First-principles data

1. Be2C (Fm-3m): hybrid DFT (HSE06) calculated minimum direct band gap 5.158 eV
2. MoW3Te8 (Pm): PBE+D3(BJ) cell parameter a 6.285 angstrom, unit cell dimension b 3.489 angstrom, lattice parameter c 13.47 angstrom, crystallographic density Dx 9.395 g cm⁻³, average distance from each atom to its closest neighbor 2.742 angstrom, β angle of the conventional unit cell 93.55 °
3. CaCl2 (R-3m), on the lattice of CdCl2: r2SCAN+D3(BJ)-ATM frequency of the lowest Γ-point optical mode (negative values denote imaginary frequencies) 176.4 cm-1, relative permittivity εr (electronic contribution, averaged over directions) 2.825, n_avg (long-wavelength limit, mean over directions) 1.681, refractive index difference ne − no -0.048 [expt.: unstrained CaCl2 (phase not stated): refractive index 1.52 (orthorhombic)]
4. ZrSrO3 (P4mm, no. 99): DFT (PBEsol) frequency of the lowest Γ-point optical mode (negative values denote imaginary frequencies) 64.20 cm-1
5. NiCu7 (Fm-3m, no. 225): GFN1-xTB (tight binding) frequency of the lowest Γ-point optical mode (negative values denote imaginary frequencies) 73.84 cm-1
6. L12 Zn3Ti (Pm-3m, no. 221): DFT (PBEsol) B0 114 GPa
7. InAuSe2 (P3m1, no. 156): DFT (r2SCAN) (remark: doubtful: it includes the strain energy of another functional's geometry) E_f -0.33 eV/atom
8. TiZr6Te2 (P-62m, no. 189): MACE-MPA-0 (machine-learned potential) (remark: without LO-TO splitting) ω_max(Γ) 214 cm-1
9. ReMoTe4, 2D form, uniaxial Δa/a0 = +2.4%, with a the shortest lattice vector: DFT (LDA) workfunction 4.64 eV
10. Pb3CuZr5 (P6_3/mcm, no. 193), under 2 GPa pressure: MACE-MPA-0 (machine-learned potential) (remark: without LO-TO splitting) ω_max(Γ) 210 cm-1
11. hcp Ir (P6_3/mmc, no. 194), under biaxial strain of +3% in the (11-20) plane, other dimensions fixed: DFT (PBE) (remark: doubtful) average Fermi velocity 4.814 10⁵ m/s
12. Be3PbO4 (P-62c, no. 190): DFT (PBE) B0 138 GPa
13. VGaO4 (P-42_1m, no. 113): PBE0 calculated E_gap 2.66 eV
14. B2 TiRu (Pm-3m): LDA (VWN) mean density of states in a window of roughly ±0.2 eV centred on EF 0.273 states/eV per atom, average Fermi velocity 6.607 10⁵ m/s
15. HfSi2C3 (P6_3mc, no. 186): hybrid DFT (HSE06) calculated E_gap 1.72 eV
16. La3GdO6 (P3m1): SCAN net spin moment 0.70 μ_B/atom
17. Co2LaAs2 (I4/mmm, no. 139), +1.5% (001) biaxial strain: DFT (PBEsol) cell volume per atom 16.8 A^3/atom [expt.: unstrained Co2LaAs2 (I4/mmm): volume 17.21 Å³/atom (298 K, diffraction)]
18. NiMn5O8 (P1, no. 1): PBE+U net spin moment 0.64 μ_B/atom
19. Ga4AsBi3 (Amm2, no. 38), in the unit cell of Ga4AsSb3: AM05 mean density of states in a window of roughly ±0.2 eV centred on EF 0.097 states/eV per atom
20. ZnMgTe2 (Cm, no. 8), ordered, space group Cm, 54% unlike pairs: DFT (PBE) E_f -0.66 eV/atom
21. BiTaSc2N4 (P-6m2, no. 187): DFT (PBE) E_f -0.98 eV/atom
22. vysotskite (PdS) (P42/m): MACE-MPA-0 (machine-learned potential) cell volume per atom 18.0 A^3/atom [expt.: volume 17.07 Å³/atom (diffraction)]
23. cubic perovskite TiBaO3: DFT (PBE) total-energy difference E − E_P4mm 10.07 meV/atom
24. Se3Cl2 (P2_1/c, no. 14), -1.2% uniaxial deformation along [100]: PBEsol+D3(BJ) CBM effective mass 0.76 m_e
25. TiZr2HfO8 (Amm2, no. 38), under 8 GPa pressure: DFT (PBE) cell parameter a 3.528 angstrom, unit cell dimension b 7.043 angstrom, lattice parameter c 10.30 angstrom, crystallographic density Dx 6.967 g cm⁻³, average distance from each atom to its closest neighbor 2.008 angstrom, shortest center-to-vertex distance in the Zr coordination polyhedron 2.018 angstrom
26. MgSiO3 (C2/m, no. 12), -1.5% (100) biaxial strain: rigid-ion Morse (force field) frequency of the lowest Γ-point optical mode (negative values denote imaginary frequencies) 140.1 cm-1
27. SnSSe (Imma, no. 74): DFT (PBE) calculated E_gap 0.41 eV [expt.: SnSSe (alloy, P-3m1): band gap 1.59 eV (nanostructure, diffuse reflectance)]
28. Zr4Hf3N7 (Immm, no. 71): DFT (PBE) mean density of states in a window of roughly ±0.4 eV centred on EF 0.317 states/eV per atom
29. Fe (Fm-3m, no. 225): DFT (PBEsol) (remark: doubtful) cell volume per atom 9.9 A^3/atom [expt.: volume 11.58 Å³/atom (diffraction)]
30. GaInAsP (Pmn2_1, no. 31): DFT (PBEsol) E_f -0.26 eV/atom
31. SnPb4Ge5 (I-4): DFT (PBEsol) E_f 0.24 eV/atom
32. Ni2Fe3 (Fmmm, no. 69): LDA (VWN) mean density of states in a window of roughly ±0.2 eV centred on EF 1.155 states/eV per atom, spin polarization around the Fermi energy -5.66 %, highest spin moment of any atom 2.304 μ_B [expt.: Fe0.6Ni0.4 (alloy, Fm-3m): ordered moment 2.44 μB (polycrystal, for Fe, 298 K, disordered, neutron scattering)]